Within DFT-HSE06, GaPdSrBa in R3m is found to have a lowest optical phonon at the zone centre (negative if imaginary) of 50.22 cm⁻¹.
Within DFT-PBEsol, Cu2NiTa in P4/mmm (on the lattice of TaNiAl2) is found to have a calculated band gap of 0.0 eV.
AlP in P42/mnm was studied in MACE-MPA-0 (machine-learned potential), where its volume equals 22 Å³ per atom.
ordered Sr0.5Ca0.5PtGa in P-3m1 was studied in MACE-MPA-0 (machine-learned potential), where its volume equals 23 Å³ per atom.
wurtzite BP in P6_3mc (-0.8% uniaxial strain along [11-20]) was studied in PET-OMat-S (machine-learned potential), where its volume equals 12 Å³ per atom. When unstrained BP (F-43m) is measured, the volume is 11.77 Å³/atom (diffraction).
Within rVV10, SnP in R3m is found to have a density of states within about 0.2 eV of the Fermi level of 0.085 states/eV per atom.
Within rVV10, Zr3Te3SSe2 in Cm is found to have a bulk modulus of 29 GPa.
YRuSi in P4/nmm (on the lattice of YNiSi) was studied in DFT-r2SCAN, where its resistivity at 300 K equals 35 μΩ cm.
ordered Cs1.5Rb0.5Te in P-4m2 was studied in r2SCAN+D3(BJ), where its volume equals 57 Å³ per atom.
ZnNiNa2O4 in P2/m (-2.4% uniaxial strain along [100]) was studied in HISS (remark: doubtful), where its calculated smallest direct gap equals 2.098 eV.
Within evGW@r2SCAN, BaNa4P2 in R-3m (on the lattice of Na4BaAs2) is found to have a calculated band gap of 1.5 eV.
NbTaHfC2 in C2 was studied in r2SCAN+SOC, where its density of states within about 0.4 eV of the Fermi level equals 0.302 states/eV per atom.
Within DFT-PBEsol, AuAg3Se2 in R32 (-1% uniaxial strain along [11-20]) is found to have a volume of 21 Å³ per atom. Experiment gives unstrained AuAg3Se2 (I4132) a volume of 20.62 Å³/atom (diffraction).
Within DFT-HSE06, ZnEuSi in P6_3/mmc is found to have a lowest optical phonon at the zone centre (negative if imaginary) of 74.73 cm⁻¹.
Within DD-PBE0, Sr3SeTe2 in P-3m1 is found to have a calculated smallest direct gap of 3.435 eV.
Within DFT-PBEsol, InSc2LaN in P4/mmm is found to have a bulk modulus of 93 GPa.
BiPdCe in P6_3/mmc was studied in DFT-PBEsol, where its density of states within about 0.2 eV of the Fermi level equals 2.526 states/eV per atom, its spin polarisation near the Fermi level equals 95.54 % and its largest spin moment on one atom equals 0.896 μB.
ordered Zr0.5Ti0.5CoCuIn in P-4m2 (-1.6% biaxial strain in the (110) plane) was studied in DFT-r2SCAN, where its density of states within about 0.2 eV of the Fermi level equals 0.884 states/eV per atom, its energy relative to the unstrained cell equals 4.044 meV/atom and its mean in-plane stress, positive in tension equals -2.553 GPa.
Within DFT-r2SCAN, ordered Ga0.4Al0.6P0.8As0.2 in Imm2 (remark: without LO-TO splitting) is found to have a highest zone-center phonon frequency of 467 cm⁻¹.
Ni2W3Ta in Fmm2 was studied in DFT-r2SCAN, where its formation energy equals 0.0 eV per atom.
Within DFT (LDA), AlKCs2H6 in Fm-3m is found to have a hole mass (harmonic mean over directions) of 1.994 m_e, a shear modulus (Hill average) of 20.01 GPa, a Young's modulus (Hill average) of 48.53 GPa, an elastic constant C11 of 57.94 GPa and an elastic constant C12 of 13.27 GPa.
ordered Ga0.5In0.5Se in R3m was studied in DFT-HSE06, where its calculated smallest direct gap equals 0.999 eV.
Within HISS, IrN2 in P21/c (-1.2% biaxial strain in the (010) plane) is found to have a calculated band gap of 1.7 eV.
Within MACE-MPA-0 (machine-learned potential), PtSrSeO6 in P312 (remark: without LO-TO splitting) is found to have a highest zone-center phonon frequency of 609 cm⁻¹.